With r2SCAN, we obtain for the protactinium germanide Pa3Ge (P4_2/n, #86) a volume of 23.9 Å³ per atom. Calculations on Ta2IrAl3 (P4/mmm) with r2SCAN yield a volume of 15.5 Å³ per atom. Calculations on ordered MnNi2In0.5Ga0.5 (P4/mmm, #123) with r2SCAN yield a volume of 12.8 Å³ per atom. Calculations on AgCu2AsS4 (I-4, #82) with HSE06 yield a volume of 19.9 Å³ per atom. Calculations on the Ta-W-Mo compound TaW2Mo2 (I4/mmm, #139) with r2SCAN yield a volume of 16.1 Å³ per atom. Experimentally, LaNiIn4 (Cmcm) has a volume of 22.78 Å³/atom (diffraction). Calculations on the La-Ni-In compound LaNiIn4 (Cmcm, #63) with r2SCAN yield a volume of 23.0 Å³ per atom. Calculations on AgIn8GaAl6O24 (Amm2, #38) with r2SCANh yield a volume of 11.1 Å³ per atom. Measurements on Cs2MgCl4 (Pnma) find a volume of 34.72 Å³/atom (diffraction). Calculations on the cesium magnesium chloride Cs2MgCl4 (I4/mmm, #139) with r2SCAN yield a volume of 31.6 Å³ per atom. With HSEsol, we obtain for MgCd7Zn24Te31S (R3m, #160) a volume of 29.0 Å³ per atom. With r2SCAN, we obtain for the barium erbium cobalt silicide BaEr3Co7Si7 (P4/nmm, #129) a volume of 16.1 Å³ per atom. With r2SCAN, we obtain for Sb2SiO5 (C2/c) a volume of 14.0 Å³ per atom. With r2SCAN+U, we obtain for Ti8Nb3SbO26 (P2/m, #10) a volume of 12.8 Å³ per atom. Calculations on the rubidium lanthanum cobalt germanide Rb2LaCo4Ge4 (I4/mmm, #139) with r2SCAN+rVV10 yield a volume of 24.6 Å³ per atom. Calculations on the potassium tantalum nitride KTaN2 (Pbca, #61) with r2SCAN yield a volume of 18.1 Å³ per atom. Calculations on K2Ba3Mg2H12 (R-3m) with r2SCAN yield a volume of 16.3 Å³ per atom. With r2SCAN, we obtain for the Mg-V-Os-Ir compound MgVOsIr (P4mm, #99) a volume of 14.2 Å³ per atom. Calculations on PdIn2O4 (P21/c) with r2SCAN+rVV10 yield a volume of 12.3 Å³ per atom. With r2SCAN, we obtain for the Ca-Ni-Au compound Ca2NiAu (Amm2, #38) a volume of 23.5 Å³ per atom. Calculations on the scandium zirconium zinc antimonide ScZr5ZnSb (C2, #5) with r2SCAN+rVV10 yield a volume of 22.2 Å³ per atom. With r2SCAN, we obtain for Ag3Po2 (P-42_1m, #113) a volume of 27.4 Å³ per atom. Calculations on ordered Li3Sr0.5Ca1.5PN4 (P-3m1, #164) with r2SCAN yield a volume of 11.2 Å³ per atom. Calculations on Zr3Ga2N2 (P-3m1) with r2SCAN yield a volume of 15.7 Å³ per atom. Calculations on the Sr-Ca-Zn compound Sr2CaZn2 (I4/mmm, #139) with r2SCAN yield a volume of 32.0 Å³ per atom. With r2SCAN, we obtain for Ge2NbN4 (P6_3/mmc, #194) a volume of 11.8 Å³ per atom.